We ran r2SCAN+SOC on chalcopyrite CuInTe2 and found that its calculated Eg is 0.25 eV. As measured, it has a band gap of 0.94 eV (chalcopyrite, single crystal, 1.1e+17 carriers per cm³, 300 K, p-type, as-grown with slight In excess, optical absorption).

We ran HSE12s on orthorhombic Ca2PdNiZn (No. 44) ((001) plane strained biaxially by +3%) and found that its calculated Eg is 0.00 eV.

When orthorhombic TiSnO4 (No. 65) (same cell size and shape as HfSnO4) is calculated with DFT-LDA, the calculated Eg is 1.28 eV.

When tetragonal ZnGeN2 (No. 122) is calculated with HSE06@PBE, the calculated Eg is 3.03 eV. In experiments on ZnGeN2 (Pna21), the band gap is 3.2 eV (powder, diffuse reflectance at room temperature).

When rhombohedral Ti2Pt2GeSi (No. 160) ((0001) plane strained biaxially by -1%) is calculated with DSH+SOC, the calculated Eg is 1.36 eV.

We ran rev-vdW-DF2 on tetragonal YSc2Au3 (No. 123) and found that its calculated Eg is 0.00 eV.

When Ga5AlP4Sb2 (Pmm2) is calculated with B1WC, the calculated Eg is 1.08 eV.

We ran DFT-LDA on orthorhombic CsRbNa2Ti2O6 (No. 38) and found that its calculated Eg is 3.44 eV.